Calculated properties

Calculations on RhPt6Ge (Amm2) with r2SCAN yield a shear modulus of 64 GPa and a Young's modulus of 177 GPa. Calculations on CsMo20Sb8P16 (P-6m2) with PBEsol yield an energy of formation of -0.6 eV/atom. Calculations on the (010) surface of MgWO4 (magnesium tungstate) (C2/m) with r2SCAN yield a surface energy of 0.4 J/m2. With r2SCAN, we obtain for CsRb2Bi2ScO6 (P-3m1) an energy of formation of -1.9 eV/atom. With r2SCAN, we obtain for LiCaZnAlO4 (I-4) a density of 3.76 g/cm³, an energy above competing phases of 49 meV/atom and a cohesive energy of 5.16 eV/atom. With r2SCAN, we obtain for the (103) surface of Ca7In2O10 (P-1) an ionization energy of 4.5 eV. With r2SCAN, we obtain for Na2TaW5N8 (Pmmn) a calculated band gap of 0.0 eV. With r2SCAN, we obtain for Mo4PdAu (P2/m) a volume of 16 Å³/atom. With r2SCAN, we obtain for L12 Ni3Sn (Pm-3m) a bulk modulus of 187 GPa. Calculations on the (101) surface of ZnUO4 (zinc uranate) (P2/c) with r2SCAN yield a surface energy of 0.6 J/m2. With r2SCAN+rVV10, we obtain for Rb3OCl (Pnma) (spin-unpolarized) a calculated band gap of 1.8 eV. Calculations on TaN (tantalum nitride) (Amm2) with r2SCAN yield a volume of 11 Å³/atom. Experiment gives TaN (P6/mmm) a volume of 11.28 Å³/atom (diffraction).